DFT results

Ga5AlN5As (space group P3m1) | MS0 | atomic volume 12.8 A^3/atom
monoclinic CaZnP (space group C2/m), +3% uniaxial strain along [010] | r²SCAN | atomic volume 21.3 A^3/atom
monoclinic SnSi$_{4}$Ge$_{2}$C (space group Cm) | PBEsol | atomic volume 19.0 A^3/atom
tetragonal zinc telluride (ZnTe) (space group I4/m) | MACE-MPA-0 (machine-learned potential) | atomic volume 35.8 A^3/atom [experimental value: ZnTe (F-43m): volume 28.22 Å³/atom (diffraction)]
hexagonal TiGaB (space group P$\bar{6}$m2), -1% biaxial strain in the (0001) plane | OFR2 | atomic volume 11.9 A^3/atom
rhombohedral Mg$_{7}$Se$_{6}$Te (space group R3m) | MACE-MPA-0 (machine-learned potential) | atomic volume 28.0 A^3/atom
hexagonal ScHf$_{2}$B$_{6}$ (space group P6/mmm) | r2SCAN+D3(BJ)-ATM | atomic volume 9.8 A^3/atom
orthorhombic Cd$_{3}$Zn$_{2}$Se$_{4}$Te (space group Imm2) | optPBE-vdW | atomic volume 28.6 A^3/atom
orthorhombic ZrTi$_{3}$Ta$_{4}$Si$_{4}$ (space group Amm2) | r2SCAN+SOC | atomic volume 17.0 A^3/atom
trigonal In$_{6}$PBi$_{4}$Sb (space group P3m1) | LAK | atomic volume 38.5 A^3/atom
Sr4ZnO5 (space group I4/mmm) | rigid-ion Morse (force field) | atomic volume 15.8 A^3/atom
BaTiAs2 (space group P63/mmc) | PET-OMat-S (machine-learned potential) | atomic volume 25.1 A^3/atom